DFT results

At the DFT-PBEsol level, LaAuSeTe in R3̄m (with the lattice vectors of LaAgSeTe) (remark: without LO-TO splitting) shows a highest optical phonon frequency at Γ of 170 cm^-1.
According to DFT-PBEsol, CaZnSn in P6₃mc (at p = 1.5 GPa) (remark: without LO-TO splitting) has a highest optical phonon frequency at Γ of 232 cm^-1.
At the HISS level, CdY₂Ag in P4/mmm (biaxial ε∥ = +2.4%, (001) plane) (remark: without LO-TO splitting) shows a highest optical phonon frequency at Γ of 150 cm^-1.
At the MACE-MPA-0 (machine-learned potential) level, TiPdCuGa in F4̄3m (remark: without LO-TO splitting) shows a highest optical phonon frequency at Γ of 186 cm^-1.
According to SevenNet-l3i5 (machine-learned potential), VRh in Cmmm (-0.8% [001] uniaxial strain) (remark: without LO-TO splitting) has a highest optical phonon frequency at Γ of 250 cm^-1.
According to SevenNet-l3i5 (machine-learned potential), TaPt₃ in Pm3̄m (remark: without LO-TO splitting) has a highest optical phonon frequency at Γ of 158 cm^-1.
According to DFT-PBEsol, SrNi₂Zn₃ in P6/mmm (remark: without LO-TO splitting) has a highest optical phonon frequency at Γ of 254 cm^-1.
According to PET-MAD-S 1.6 (machine-learned potential), ZrTa₂TiB₄ in Pmm2 (remark: without LO-TO splitting) has a highest optical phonon frequency at Γ of 712 cm^-1.
According to PBE0-1/3, Al4TiSnO10 in Amm2 (remark: without LO-TO splitting) has a highest optical phonon frequency at Γ of 909 cm^-1.
According to PET-OMAD-S (machine-learned potential), Ti₂HgI₂Br₂ in C2/m (remark: without LO-TO splitting) has a highest optical phonon frequency at Γ of 285 cm^-1.
At the PET-OMat-S (machine-learned potential) level, Sn₂SeTe in R3̄m (with the lattice vectors of Pb₂SeTe) (remark: without LO-TO splitting) shows a highest optical phonon frequency at Γ of 131 cm^-1.
At the DFT-r2SCAN level, LiCdPS₄ in I4̄ (with the lattice vectors of LiCdPSe₄) (remark: without LO-TO splitting) shows a highest optical phonon frequency at Γ of 517 cm^-1.
At the DFT-HSE06 level, TiTaCoAl₅ in P4/mmm (remark: not the ground state; without LO-TO splitting) shows a highest optical phonon frequency at Γ of 355 cm^-1.
At the DFT-PBEsol level, Cu₂SiTe₃ in Cmc2₁ (remark: without LO-TO splitting) shows a highest optical phonon frequency at Γ of 351 cm^-1.
At the SevenNet-0 (machine-learned potential) level, RhZnAl₄ in I4₁/amd (remark: without LO-TO splitting) shows a highest optical phonon frequency at Γ of 347 cm^-1.
According to DFT-PBEsol, Sr₂MgZn in R3m (remark: without LO-TO splitting) has a highest optical phonon frequency at Γ of 239 cm^-1.
According to EAM (force field), L10 AuCu (-1% [100] uniaxial strain) (remark: without LO-TO splitting) has a highest optical phonon frequency at Γ of 214 cm^-1.
At the PET-OMat-S (machine-learned potential) level, AgTi₄ in I4/mmm (remark: without LO-TO splitting) shows a highest optical phonon frequency at Γ of 253 cm^-1.
According to DFT-r2SCAN, thortveitite-type manganese(II) diarsenate (remark: not the ground state; without LO-TO splitting) has a highest optical phonon frequency at Γ of 955 cm^-1.
At the DFT-r2SCAN level, NaAgCdSiS₂Se₂ in P1 (remark: without LO-TO splitting) shows a highest optical phonon frequency at Γ of 511 cm^-1.
According to PET-MAD-S 1.6 (machine-learned potential), MgPbHgSnTe4 in P2/m (remark: without LO-TO splitting) has a highest optical phonon frequency at Γ of 171 cm^-1.
According to PET-OMat-S (machine-learned potential), YPd₅Te in P4/mmm (remark: without LO-TO splitting) has a highest optical phonon frequency at Γ of 184 cm^-1.
At the MACE-MPA-0 (machine-learned potential) level, Nb₃CoAl₃Ga₂ in P6̄2m (remark: without LO-TO splitting) shows a highest optical phonon frequency at Γ of 340 cm^-1.
According to r²SCAN+D3(BJ)-ATM, hafnium(IV) oxide in Pmn2₁ (remark: without LO-TO splitting) has a highest optical phonon frequency at Γ of 696 cm^-1. Experiment gives HfO2 (P21/c) a highest zone-centre phonon of 773 cm⁻¹ (Raman scattering).